Task: estimate the PBEsol result for SbNbO4 (P4/mmm).
Answer: cell volume per atom 11 Å^3/atom
Measurements on SbNbO4 (Pna21) find a volume of 13.47 Å³/atom (diffraction).

Q: What does rev-vdW-DF2 give for CdPbPCl (P3m1)?
A: The cell volume per atom is 25 Å^3/atom.

Q: What does rSCAN give for ZrNF (F-43m)?
A: The cell volume per atom is 12 Å^3/atom.

Task: estimate the r2SCAN+D3(BJ) result for SrTiO3 (P63/mmc) ((0001) in-plane biaxial strain of +3.6%).
Answer: cell volume per atom 13 Å^3/atom
In experiments on unstrained SrTiO3 (Pm-3m), the volume is 11.91 Å³/atom (diffraction).

Q: What does PBE+D3 give for soda niter (NaNO3) ((0001) in-plane biaxial strain of -1%)?
A: The cell volume per atom is 12 Å^3/atom.
In experiments on unstrained NaNO3 (R-3c), the volume is 12.69 Å³/atom (diffraction).

Q: What does GFN1-xTB (tight binding) give for InGa3N4 (Cm) ((100) in-plane biaxial strain of -0.5%)?
A: The cell volume per atom is 14 Å^3/atom.

Q: What does MACE-MPA-0 (machine-learned potential) give for yavapaiite-type BaSnP2O8?
A: The cell volume per atom is 15 Å^3/atom.
In the lab, it shows a volume of 14.13 Å³/atom (293 K, diffraction).

Q: What does MACE-MPA-0 (machine-learned potential) give for CsCl-type InRh (Pm-3m)?
A: The cell volume per atom is 17 Å^3/atom.
Experiment gives it a volume of 16.32 Å³/atom (diffraction).

Q: What does MACE-MPA-0 (machine-learned potential) give for SnGe2SiO8 (Cmmm) (-1% [100] uniaxial strain)?
A: The cell volume per atom is 10 Å^3/atom.

Task: estimate the PBE result for CuCl (Fm-3m).
Answer: cell volume per atom 17 Å^3/atom
In experiments on CuCl (P63mc), the volume is 21.25 Å³/atom (diffraction).

Task: estimate the LDA result for Zn2SO4 (P2/c) (+0.75% biaxial strain in the (001) plane).
Answer: cell volume per atom 13 Å^3/atom

Task: estimate the PBE result for Ti2AlC MAX phase (P63/mmc).
Answer: cell volume per atom 14 Å^3/atom

Q: What does GFN1-xTB (tight binding) give for Pd ((110) in-plane biaxial strain of -2%)?
A: The cell volume per atom is 16 Å^3/atom.
As measured, unstrained Pd (Fm-3m) has a volume of 14.75 Å³/atom (diffraction).

Task: estimate the PBE result for W5Ge3Si7 (Fmm2) (-2% [100] uniaxial strain).
Answer: cell volume per atom 14 Å^3/atom

Task: estimate the PET-MAD-S 1.6+D3(BJ) (machine-learned potential) result for HfTiF8 (P2).
Answer: cell volume per atom 14 Å^3/atom

Q: What does PBE give for CdMg5O6 (P3m1) (P = 8 GPa)?
A: The cell volume per atom is 12 Å^3/atom.

Q: What does GFN1-xTB (tight binding) give for Ga4As3Sb (R3m) ((0001) in-plane biaxial strain of -1.6%)?
A: The cell volume per atom is 25 Å^3/atom.

Q: What does r2SCAN+D3(BJ) give for CO2 (P6322)?
A: The cell volume per atom is 9 Å^3/atom.
As measured, CO2 (Pa-3) has a volume of 14.82 Å³/atom (150 K, diffraction).

Task: estimate the PBE result for Sc4AlN5 (R-3m).
Answer: cell volume per atom 11 Å^3/atom

Q: What does PBE give for Pt?
A: The cell volume per atom is 16 Å^3/atom.
Experiment gives it a volume of 15.08 Å³/atom (diffraction).

Q: What does PBE give for TiNiSi4 (Amm2) (P = 4 GPa)?
A: The cell volume per atom is 13 Å^3/atom.

Task: estimate the SevenNet-l3i5 (machine-learned potential) result for Cs3Bi (Fm-3m).
Answer: cell volume per atom 53 Å^3/atom

Task: estimate the r2SCAN result for ZnGeN2 (R3m).
Answer: cell volume per atom 12 Å^3/atom
In the lab, ZnGeN2 (Pna21) shows a volume of 11.40 Å³/atom (diffraction).

Task: estimate the PBE result for spinel MgGa2O4.
Answer: cell volume per atom 11 Å^3/atom

Q: What does CHGNet 0.3.0 (machine-learned potential) give for GeSi3C3Sn (P3m1)?
A: The cell volume per atom is 14 Å^3/atom.

Task: estimate the PBEsol result for Ni2CuSn (F-43m) (at 1.5 GPa).
Answer: cell volume per atom 13 Å^3/atom
Measurements on Ni2CuSn (Fm-3m) at ambient pressure find a volume of 13.05 Å³/atom (diffraction).

Q: What does PET-MAD-S 1.6 (machine-learned potential) give for NaCsGeF6 (F-43m)?
A: The cell volume per atom is 17 Å^3/atom.

Q: What does optB88-vdW give for RuIrGeSi (P4mm) (-1% biaxial strain in the (001) plane)?
A: The cell volume per atom is 14 Å^3/atom.

Q: What does PET-OMat-S (machine-learned potential) give for Ti3Pt3Ge2Si (P3m1) ((0001) in-plane biaxial strain of -0.5%)?
A: The cell volume per atom is 18 Å^3/atom.

Q: What does r2SCAN give for wurtzite ZnS?
A: The cell volume per atom is 20 Å^3/atom.
Measurements on ZnS (P63mc) find a volume of 19.81 Å³/atom (diffraction).

Q: What does PBE give for PbGeSiO6 (P2)?
A: The cell volume per atom is 18 Å^3/atom.

Task: estimate the PBEsol result for Co3Cu2 (C2/m) ((100) in-plane biaxial strain of +1.6%).
Answer: cell volume per atom 11 Å^3/atom